DFT results

formula & symmetry & case & lab value & theory & remark & result \\
\hline
SnGe₂SiO₈ & Cmmm & - & - & MACE-MPA-0 (machine-learned potential) & - & shear modulus (Hill average) 129.3 GPa; Young's modulus (Hill average) 322.2 GPa; Poisson's ratio (Hill average) 0.246; longitudinal speed of sound in a polycrystal 8.106 km/s; transverse speed of sound in a polycrystal 4.703 km/s; elastic Debye temperature 722.5 K \\
AlGa₆Co₁₆Zr₆ & Fm3̄m & - & - & GGA-PBE & - & net moment 0.19 μB/atom \\
In2GaAlO6 & Cm & +1.5% biaxial strain in the (001) plane & - & GGA-PBEsol & - & lattice constant a 12.32 Å; lattice constant b 3.174 Å; lattice constant c 6.332 Å; density 5.917 g/cm³; mean distance to the nearest neighbour 1.945 Å; shortest distance from In to its first shell of neighbours 2.006 Å \\
GeSiC₂ & P6̄m2 & - & - & rev-vdW-DF2 & - & bulk modulus 85 GPa \\
CoRh & Pm3̄m & - & - & MACE-MPA-0 (machine-learned potential) & - & energy of formation 0.18 eV/atom \\
Ni₈GeSi₇ & Pm & - & - & GGA-PBEsol & - & energy of formation -0.56 eV/atom \\
Zn2SnGeO6 & R3 & +2.4% biaxial strain in the (0001) plane, other dimensions held & - & DFT-LDA & - & calculated smallest direct gap 1.800 eV \\
wurtzite GaP & P63mc & - & - & DFT-LDA & doubtful: it includes the strain energy of another functional's geometry & energy relative to the zinc blende structure 8.48 meV/atom \\
ZnCd₂Te₃ & Imm2 & - & - & DFT-LDA & - & shear modulus (Hill average) 18.19 GPa; Young's modulus (Hill average) 48.47 GPa; Poisson's ratio (Hill average) 0.332; longitudinal speed of sound in a polycrystal 3.491 km/s; transverse speed of sound in a polycrystal 1.749 km/s \\
AlIn₂PAs₂ & Cm & -0.8% [010] uniaxial strain & - & DFT-LDA & - & mean electron mass 0.05 m_e \\
Hg₆S₂Se₃Te & P3m1 & at the lattice parameters of Cd₆S₂Se₃Te & - & PBE0+D3(BJ) & - & calculated band gap 0.00 eV \\
ZnSiO₃ & C2/m & +3% strain along the [010] axis, no transverse cell relaxation & - & PBE0@PBE & - & calculated band gap 5.12 eV \\
Hf3Nb2C5 & I4/mmm & - & - & GGA-PBE & - & density 10.82 g/cm³; mean distance to the nearest neighbour 2.265 Å; lattice constant a 3.241 Å; lattice constant c 22.82 Å; mean distance from the Hf site to its 6 nearest neighbours 2.293 Å \\
Sn₈CuPd & C222 & - & - & GGA-PBE & - & volume 24.7 Å³/atom \\
GaInAl₂O₆ & P3̄m1 & - & - & MACE-MPA-0 (machine-learned potential) & - & bulk modulus 188 GPa \\
TiW3Si8 & Immm & - & - & PET-OMat-S (machine-learned potential) & - & volume 13.8 Å³/atom \\
CaCu5-type Co₅La & - & - & volume 14.96 Å³/atom (diffraction) & AM05 & - & volume 13.7 Å³/atom \\
Cd₂Mg₂S₃Se & P3m1 & - & - & GGA-PBEsol & - & energy of formation -0.99 eV/atom \\
H2CdGeO4 & Pm & -1% biaxial strain in the (001) plane & - & SevenNet-l3i5 (machine-learned potential) & - & energy relative to the unstrained cell 1.235 meV/atom; mean in-plane stress, positive in tension -2.135 GPa \\
PbSiPAs & R3m & - & - & DFT-LDA & doubtful & density of states within about 0.2 eV of the Fermi level 0.276 states/eV per atom \\
Sn₂Ni₃Sb₂ & C2/m & - & - & GGA-PBEsol & - & volume 17.8 Å³/atom \\
SnHfS₄ & P3̄m1 & (0001)-plane biaxial strain: -0.8% & - & PBE+D3(BJ) & - & volume 21.8 Å³/atom \\
Ba2GdAg5Se6 & C2/m & - & - & PBE+U & - & largest spin moment on one atom 6.870 μB \\
MoWS₄ & - & freestanding sheet, strained +0.75% along both in-plane axes & - & GFN1-xTB (tight binding) & - & energy relative to the unstrained cell 1.305 meV/atom; mean in-plane stress, positive in tension 0.898 N/m \\
wurtzite AlP & P6₃mc & - & AlP (zincblende, F-43m): smallest direct gap 3.62 eV (300 K, excitonic gap, photoluminescence) & GGA-PBE & - & calculated smallest direct gap 2.369 eV \\
GaAlO3 & Cm & -2% biaxial strain in the (010) plane & GaAlO3 (alloy, R-3c): band gap 6.45 eV (film, XPS energy-loss onset) & HSE06@PBE & - & calculated smallest direct gap 5.060 eV \\
Y2Sc3N5 & R-3m & - & - & GGA-PBEsol & - & volume 12.4 Å³/atom \\
cubic Cs3Sb & Fm-3m & +0.8% biaxial strain in the (110) plane & - & PET-OMAD-S (machine-learned potential) & - & energy relative to the unstrained cell 0.234 meV/atom; mean in-plane stress, positive in tension 0.084 GPa \\
SnZnSb₂ & I4̄2d & +1.6% strain along the [001] axis, no transverse cell relaxation & - & BLYP+D3 & - & energy relative to the unstrained cell 1.741 meV/atom; uniaxial stress, positive in tension 1.032 GPa \\
Cu₂Mg₃O₅ & R3̄m & - & - & GGA-PBEsol & - & volume 9.3 Å³/atom \\
high tridymite (SiO₂) & - & - & volume 15.23 Å³/atom (diffraction) & r2SCAN meta-GGA & - & volume 16.9 Å³/atom \\
TaAs & P6₃mc & - & - & GGA-PBEsol & - & density of states within about 0.2 eV of the Fermi level 1.093 states/eV per atom; mean Fermi velocity 4.391 10⁵ m/s; energy relative to the I41md structure 761.8 meV/atom \\